Computed values

GeMn$_{2}$ (space group P6$_{3}$/mmc, #194) was studied in HSE06 hybrid DFT (remark: doubtful), where its lowest zone-center optical phonon frequency (negative if imaginary) equals 76.17 cm⁻¹.
GeO$_{7}$Sc$_{2}$Si (space group Cm, #8) (-0.75% biaxial strain in the (001) plane) was studied in GGA-PBEsol (remark: without LO-TO splitting), where its highest-frequency Γ mode without LO–TO splitting equals 1071 cm⁻¹.
Ca$_{4}$Se$_{5}$Sr$_{2}$Te (space group C2, #5) was studied in GGA-PBEsol, where its average ε$_{∞}$ equals 5.890 and its long-wavelength index of refraction (isotropic average) equals 2.427.
Within r2SCAN meta-GGA, BrCl$_{5}$Fr$_{2}$Mn$_{2}$ (space group Amm2, #38) (remark: not the ground state) is found to have a net magnetization of 1.00 μB/atom.
Within PET-OMat-S (machine-learned potential), AsGaIn$_{2}$Sb$_{2}$ (space group Cm, #8) is found to have a ΔE$_{f}$ of 0.02 eV/atom.
Within r2SCAN meta-GGA, I$_{3}$Li$_{2}$Tl (space group P-4m2, #115) (at 2 GPa) is found to have a lowest zone-center optical phonon frequency (negative if imaginary) of 26.33 cm⁻¹, an average ε$_{∞}$ of 4.218, a long-wavelength index of refraction (isotropic average) of 2.054 and a birefringence (n$_{e}$ − n$_{o}$) of -0.077.
Within PBEsol+D4, Cs2KOI (space group P4/mmm) is found to have a CBM effective mass of 0.35 m₀.
La4Se3O4 (space group Amm2) was studied in r2SCAN+D3(BJ)-ATM, where its ΔE$_{f}$ equals -3.16 eV/atom.
Within r2SCAN meta-GGA, CdCu$_{2}$HfSe$_{2}$Te$_{2}$ (space group Fmm2, #42) (+1% biaxial strain in the (001) plane, other dimensions held) is found to have an average nearest-neighbor distance of 2.546 Å, a shortest bond length from Hf to its first coordination sphere of 2.544 Å and a maximum first-shell bond length around hafnium of 2.749 Å.
Within r2SCAN meta-GGA, F$_{6}$GaSc (space group Fm-3m, #225) is found to have a theoretical min. direct gap of 7.507 eV.
Within r2SCAN+rVV10, AsNbPTa (space group Cm, #8) is found to have an atomic volume of 16.5 Å^3/atom.
As measured, Sr2NBr (R-3m) has a volume of 24.37 Å³/atom (diffraction). Within GGA-PBEsol, Sr2NBr (space group R3m) is found to have an atomic volume of 23.8 Å^3/atom.
When unstrained Cr2Nb (C15, Fd-3m) is measured, the density is 7.7 g/cm³ (298 K). Within r2SCAN meta-GGA, C15 Cr$_{2}$Nb (-2.4% uniaxial strain along [110]) is found to have a ρ of 7.963 g/cc, an average nearest-neighbor distance of 2.552 Å, a shortest bond length from Cr to its first coordination sphere of 2.386 Å, a maximum first-shell bond length around chromium of 2.460 Å and an average lateral strain of 0.909 %.
Sc3AlN4 (space group Pm-3m) was studied in WC, where its theoretical min. direct gap equals 0.307 eV.
InRh$_{2}$Zn (space group Fm-3m, #225) was studied in GGA-PBEsol, where its atomic volume equals 14.7 Å^3/atom.
Within HISS, Ga4P3As (space group P3m1) (-1% biaxial strain in the (11-20) plane) is found to have a theoretical min. direct gap of 2.070 eV.
Within GGA-PBEsol, Br$_{4}$Cl$_{2}$InRbSn (space group C2, #5) (remark: doubtful: the cell and its end members may not have kept one structure) is found to have a ΔE$_{mix}$ vs. P312 RbSnInCl$_{6}$ and P312 RbSnInBr$_{6}$ of -0.162 meV per atom.
Cs$_{2}$H$_{6}$Sn (space group P-3m1, #164) was studied in GGA-PBEsol, where its compression modulus equals 17 GPa.
CoFeNi$_{4}$Pt$_{2}$ (space group C222, #21) was studied in EAM (force field), where its v$_{t}$ (polycrystal) equals 2.136 km/s and its Debye temperature derived from elastic moduli equals 316.4 K.
Within DD-r2SCANH, Ba2Ca2Sb2O (space group I4/mmm) is found to have a theoretical band-gap energy of 1.32 eV.
Pt$_{2}$SSe$_{3}$ (space group Cm, #8) (at 4 GPa) was studied in r2SCAN+D3(BJ), where its atomic volume equals 18.6 Å^3/atom.
Sr2In2Si2PN5 (space group P1) was studied in HLE17, where its harmonic average of the effective mass of holes over crystal directions equals 1.925 m₀.
Within GGA-PBEsol, Cd$_{3}$MgSeTe$_{3}$ (space group Pmm2, #25) (remark: without LO-TO splitting) is found to have a highest-frequency Γ mode without LO–TO splitting of 264 cm⁻¹.
Within WC, Mg$_{2}$Si$_{2}$Y (space group P4/mmm, #123) (+1.6% biaxial strain in the (001) plane, other dimensions held) is found to have an electronic DOS in a window of about ±0.2 eV centered on the Fermi energy of 0.351 states/eV per atom, a strain-induced change in total energy of 4.945 meV per atom and a mean in-plane normal stress in the tension-positive convention of 2.589 GPa.
Cu$_{2}$Si (space group Fm-3m, #225) was studied in HSE06 hybrid DFT, where its lowest zone-center optical phonon frequency (negative if imaginary) equals 154.8 cm⁻¹.
BiCa$_{2}$O$_{6}$Sb (space group R-3, #148) (at 2 GPa) was studied in r2SCAN meta-GGA, where its ε(0) equals 22.4.
Within SevenNet-0 (machine-learned potential), Ca$_{2}$GeP$_{2}$Pd$_{4}$Si (space group Amm2, #38) (remark: without LO-TO splitting) is found to have a highest-frequency Γ mode without LO–TO splitting of 362 cm⁻¹.
O$_{3}$Pb$_{2}$Zn (space group Immm, #71) was studied in HSE06 hybrid DFT, where its lowest zone-center optical phonon frequency (negative if imaginary) equals -158.9 cm⁻¹.
Within HSE06 hybrid DFT, Al$_{3}$In$_{2}$P$_{4}$Sb (space group P1, #1) is found to have an atomic volume of 24.0 Å^3/atom.
Within HSE06 hybrid DFT, Hf$_{2}$Sb (space group Fmmm, #69) is found to have an electronic DOS in a window of about ±0.4 eV centered on the Fermi energy of 0.494 states/eV per atom.
ZnInGaTe4 (space group I-4) was studied in HSE06 hybrid DFT, where its ΔE$_{f}$ equals -0.50 eV/atom.
Br$_{6}$GaRb$_{2}$Y (space group R-3, #148) was studied in GGA-PBEsol, where its theoretical band-gap energy equals 3.01 eV.